Computed values

trigonal SnSi3O8 [No. 156] by revTPSS => calculated minimum direct energy gap 3.585 eV
tetragonal Fe6Co6PtNi [No. 99], at 4 GPa by DFT (LDA) => net spin moment 2.0 Bohr magnetons per atom
trigonal Ba6Ti5MnO18 [No. 156] by PBE+U => volume per atom 14 Å³ per atom
trigonal Te [No. 154] by PET-MAD-S 1.6+D3(BJ) (machine-learned potential) (remark: without LO-TO splitting) => highest optical phonon frequency at Γ 136 1/cm [measured: highest zone-centre phonon = 141 cm⁻¹ (Raman at room temperature)]